First-principles data

Task: estimate the PBE result for NaSbF₆ (space group Fm3̄m, No. 225) (at 10 gigapascals).
Answer: volume 16 Å³ per atom
Experimentally, NaSbF6 (Fm-3m) at ambient pressure has a volume of 17.13 Å³/atom (diffraction).